First-principles data

Crystal & Space group & Case & Method & Remark & Result & experiment \\
\hline
HfWTi3C5 & R3m & -1.5% biaxial strain in the (0001) plane, other dimensions held & PBEsol & - & density of states N(E) averaged over approximately E_F ± 0.2 eV 0.218 states/eV per atom; strain-induced change in total energy 10.56 meV atom⁻¹; mean in-plane stress σ_∥ (positive = tensile) -11.20 GPa & - \\
Cd3MgSn2O8 & Pm, #6 & - & PBEsol & - & computed bandgap 0.93 eV & - \\
WC-type NbN & P-6m2 & - & rev-vdW-DF2 & - & transverse sound velocity v_t of the polycrystalline aggregate 5.157 km s⁻¹; θ_D^el 764.5 K & NbN (hexagonal epsilon-NbN, P63/mmc): transverse speed of sound = 4.91 km/s (ceramic, 300 K, ultrasonic interferometry), Debye temperature = 738 K (ceramic, 300 K, from elastic constants, ultrasonic interferometry) \\
In3GaSe3S & P3m1, #156 & (0001) in-plane biaxial strain of -2% & MACE-MPA-0+D3(BJ) (machine-learned potential) & - & strain-induced change in total energy 7.239 meV atom⁻¹; mean in-plane stress σ_∥ (positive = tensile) -2.137 GPa & - \\
simple cubic Si & - & (111) in-plane biaxial strain of -1% & r²SCAN+D3(BJ) & - & computed bandgap 0.00 eV & unstrained Si (Fd-3m): band gap = 1.11 eV (300 K) \\
WMoIrCu & Pmm2, #25 & - & LAK & - & density of states N(E) averaged over approximately E_F ± 0.2 eV 0.599 states/eV per atom; average Fermi velocity 4.401 10⁵ m/s & - \\
Na2ClBr & R-3m, #166 & (10-10) in-plane biaxial strain of +2%, no out-of-plane cell relaxation & MACE-MPA-0+D3(BJ) (machine-learned potential) & - & strain-induced change in total energy 3.177 meV atom⁻¹; mean in-plane stress σ_∥ (positive = tensile) 1.026 GPa & - \\
Ba2ZrTiO6 & P4mm, #99 & ε_[100] = -1%, uniaxial & rigid-ion Morse (force field) & doubtful & strain-induced change in total energy 1.142 meV atom⁻¹; stress along the uniaxial loading direction (positive for tension) -2.674 GPa & - \\
Mn2TeSe & R-3m, #166 & - & PBEsol & - & highest spin moment of any atom 3.991 Bohr magnetons & - \\
Cu3BrI2 & Cc, #9 & - & vdW-DF & - & electron effective mass 0.19 m0 & - \\
ZrS2 & Fm-3m, #225 & - & PET-OMat-S (machine-learned potential) & - & incompressibility 105 GPa & ZrS2 (P-3m1): bulk modulus = 32.7 GPa (powder, synchrotron XRD without pressure medium) \\
Sr2IrNiO6 & I4/m, #87 & - & PBE & doubtful & density of states N(E) averaged over approximately E_F ± 0.2 eV 0.246 states/eV per atom; spin polarization near the Fermi level 8.18 % & - \\
RbCaBr2I & Pmma & - & PBE & - & a 8.457 Å; b lattice parameter 5.705 Å; cell length c 8.494 Å; density 3.341 g/cm3; mean NN distance 3.082 Å; shortest bond length from Rb to its first coordination sphere 3.697 Å & - \\
ZnSnS3 & R-3, #148 & - & PET-OMat-S+D3(BJ) (machine-learned potential) & without LO-TO splitting & maximum zone-center phonon frequency (no LO-TO splitting) 354 1/cm & - \\
hexagonal Na3Bi & P63/mmc & - & r²SCAN & - & formation energy -0.40 eV atom⁻¹ & formation enthalpy = -180 kJ/mol, or -0.46 eV/atom (powder, experimental enthalpy quoted from thermochemical tables) \\
CdI2 & - & 2D sheet & PBEsol & - & formation energy -0.76 eV atom⁻¹ & - \\